Computed values

crystal & symmetry & system & theory & remark & result & measured \\
\hline
OsIrB2 & P-6m2 & - & r2SCAN & - & crystal density 15.97 g cm⁻³; decomposition energy ΔEd (compound minus competing phases) 39 meV per atom; E_coh per atom 7.13 eV/atom; total DOS at the Fermi energy 0.32 per eV per atom & - \\
BaB₂S₂O₁₀ & P3₂21 & - & G0W0@r2SCAN & - & calculated Eg,dir − Eg (G0W0, no excitonic effects) 0.00 eV & - \\
AgCoF₃ & R-3c & - & r2SCAN+U & - & largest altermagnetic band splitting 0.06 eV; energy by which the lowest altermagnetic ordering is favored over its best non-AM competitor 10.8 meV per magnetic atom & - \\
LiTl2MoF6 & Fm-3m & - & r2SCAN+U & the magnetic order is undecided & magnetic moment per atom 0.30 μB/atom & - \\
cubic BaSnO₃ & - & - & DD-r2SCANH with spin-orbit coupling & - & calculated band gap 3.71 eV & band gap 3.0 eV (cubic perovskite, indirect, approximate) \\
Li2C2O4 & P-1 & gap: HSE06, wavelength: 589, thickness: 500 & r2SCAN with independent particles and HSE06's gap, at 589 nm & - & n at 589 nm (for ħω < direct Eg) 1.63; birefringence at 589 nm (if below the direct band gap) 0.361 & - \\
Sc₂Ti₃CuSn₃ & P6₃/mcm & - & PBE & - & atomic volume 19.5 Å³/atom & - \\
LiCrV6O8 & P2/m & - & r2SCAN+U & - & calculated direct gap Eg^dir 0.76 eV & - \\
LaIr3Pt2 & P6/mmm & - & r2SCAN & - & crystal density 16.94 g cm⁻³; decomposition energy ΔEd (compound minus competing phases) 36 meV per atom; E_coh per atom 6.67 eV/atom; total DOS at the Fermi energy 0.74 per eV per atom & - \\
Ba₂AcNbO₆ & P2₁/c & - & r2SCAN & - & optical dielectric constant 4.38; lowest zone-centre optical mode frequency 50 cm^-1; max. Gamma-point phonon frequency (incl. LO/TO splitting) 745 cm^-1 & - \\
BaRh₄P₄ & Cmmm & - & r2SCAN+rVV10 & - & atomic volume 21.5 Å³/atom & - \\
Rb₂PtH₆ & Fm-3m & - & HSE06 & - & calculated direct gap Eg^dir 5.08 eV & - \\
vacancy-ordered double perovskite Cs₂TeBr₆ & Fm-3m & - & r2SCAN & - & atomic volume 37.7 Å³/atom & volume 35.85 Å³/atom (diffraction) \\
CsWF6 & P-1 & - & r2SCAN+U & - & atomic volume 18.1 Å³/atom & - \\
Zr3GeB4 & P-6m2 & - & PBE & - & incompressibility 184 GPa & - \\
AgTaO₃ & Pnma & - & HSE06 & - & magnetic moment per atom 0.00 μB/atom & - \\
Co₃(PO₄)₂(OH)₂ & P-1 & - & HSE06 & - & Eg^HSE06 2.01 eV & - \\
La3HfAs5 & P63/mcm & no spin & r2SCAN & - & calculated band gap 0.00 eV & - \\
Ti₂CuBe₃ & R-3m & - & LDA & - & largest local moment 0.64 μ_B; μ_0M_s 0.34 T; unsigned degree of spin polarisation at EF 40 %; energetic preference for ferromagnetism over the lowest-lying alternative ordering 9 meV per magnetic atom & TiBe1.5Cu0.5 (alloy, Fd-3m): saturation moment per atom 0.08 μB (from spontaneous magnetization) \\
PbFe₂O₄ & Ama2 & - & r2SCAN+U & - & largest altermagnetic band splitting 0.15 eV; average AM spin splitting 0.025 eV; energy by which the lowest altermagnetic ordering is favored over its best non-AM competitor 82.8 meV per magnetic atom & - \\
Cu₃AgZn₄ & Im-3m & - & r2SCAN & - & formation enthalpy -0.05 eV/atom & - \\
Sr₃FeMoO₇ & I4mm & - & r2SCAN+U & - & crystal density 5.40 g cm⁻³; decomposition energy ΔEd (compound minus competing phases) 5 meV per atom & - \\
NaMgF₃ & Pm-3m & - & DD-r2SCANH & - & excess of the smallest direct bandgap over the fundamental bandgap at the DD-r2SCANH level 0.45 eV & - \\
Ti₃Pd₃Si₂As & P-62m & - & r2SCAN & - & formation enthalpy -0.82 eV/atom & - \\